DFT results

Bi2Ta3Nb3S12 (P-62m) by HSE → theoretical smallest valence-to-conduction band separation at the same k-point 0.69 eV, calculated density 6.57 g/cm^3, decomposition energy (negative if stable) 2 meV/atom
MgTa2N4 (Cmcm) by HSE → theoretical smallest valence-to-conduction band separation at the same k-point 1.91 eV, calculated density 9.50 g/cm^3, decomposition energy (negative if stable) 100 meV/atom
Lu2IBr5 (Fdd2) by HSE → theoretical smallest valence-to-conduction band separation at the same k-point 4.81 eV
Hf2N2Te (Immm) by HSE → theoretical smallest valence-to-conduction band separation at the same k-point 1.65 eV
Ba3SnTe (Pnma) by HSE → theoretical smallest valence-to-conduction band separation at the same k-point 0.74 eV
MgHg3S4 (I-42m) by HSE → theoretical smallest valence-to-conduction band separation at the same k-point 1.37 eV
Pd2HfS6 (R-3m) by HSE → theoretical smallest valence-to-conduction band separation at the same k-point 1.22 eV
SnO (P31c) by r2SCAN+rVV10 → theoretical smallest valence-to-conduction band separation at the same k-point 1.72 eV; vs experiment: SnO (P4/nmm): smallest direct gap 2.27 eV
sillenite-type Bi12SiO20 by r2SCANh → theoretical smallest valence-to-conduction band separation at the same k-point 3.94 eV, theoretical band gap in the presence of spin-orbit coupling 3.26 eV, calculated density 9.14 g/cm^3, decomposition energy (negative if stable) -11 meV/atom; vs experiment: band gap 3.25 eV (single crystal, spectroscopic ellipsometry), density 9.3 g/cm³ (sillenite)
LiW2O4Br5 (P-1) by r2SCAN+rVV10 → theoretical smallest valence-to-conduction band separation at the same k-point 0.55 eV
KSiAs (P6_3mc) by HSE → theoretical smallest valence-to-conduction band separation at the same k-point 1.63 eV
La2PdO4 (Cmce) by r²SCAN → theoretical smallest valence-to-conduction band separation at the same k-point 0.40 eV
W5SbO18(NO2) (C2) by r2SCAN+U → theoretical smallest valence-to-conduction band separation at the same k-point 1.63 eV
LiGeTaO5 (P2_1/c) by HSE → theoretical smallest valence-to-conduction band separation at the same k-point 5.69 eV, theoretical band gap in the presence of spin-orbit coupling 5.62 eV
Rb4NaSn8TeBr3Cl16 (P1) by HSEsol → theoretical smallest valence-to-conduction band separation at the same k-point 3.17 eV, calculated density 3.58 g/cm^3
SrCaHgGe (P4/nmm) by r2SCANh → theoretical smallest valence-to-conduction band separation at the same k-point 0.55 eV, calculated density 6.08 g/cm^3, decomposition energy (negative if stable) 17 meV/atom